{"compound": "B1 rubidium chloride", "method": "DFT-PBEsol", "volume [Å³/atom]": 35.0, "experiment": "volume 35.63 Å³/atom (diffraction)"}
{"compound": "FeSc2", "space_group": "I4/mcm", "method": "PET-OMAD-S (machine-learned potential)", "volume [Å³/atom]": 17.8}